Computed values

InPb (R-3m), (11-20) surface, 7.0 Å film by PBE => density of states N(E) averaged over approximately E_F ± 0.2 eV 0.566 states/eV per atom
rhombohedral MoSeTe (R3m), two-dimensional crystal, 2L by LDA => calculated energy gap 0.68 eV
monoclinic Cu-Zr compound CuZr2 (C2/m) by PBE (remark: doubtful: it includes the strain energy of another functional's geometry) => formation energy per atom -0.08 eV/atom; vs measured: CuZr2 (I4/mmm): formation enthalpy = -33 kJ/mol (by calorimetry)
orthorhombic ordered W0.25Mo0.75(010) surface (Immm), thickness t = 8.9 Å by PET-MAD-S 1.6 (machine-learned potential) => surface formation energy 3.12 J m⁻²
rhombohedral Ba2OS (R-3m), neutral oxygen-site vacancy (V(O)), 28-atom host supercell, chemical potentials taken from the elemental phases by PBEsol => energy of formation 5.42 eV
orthorhombic indium sulfide In4S3 (Pnnm) by HSE06 (remark: doubtful: the step to a band edge, which was taken from another method's bands, may not hold here) => calculated energy gap 0.84 eV
orthorhombic indium aluminum gallium arsenide InAlGaAs3(110) surface (C2221), thickness t = 16.5 Å by PBE => VBM depth below vacuum 4.60 eV
monoclinic Zn4TeSSe2 (Cm) by Stillinger-Weber (force field) => bulk modulus K 79 GPa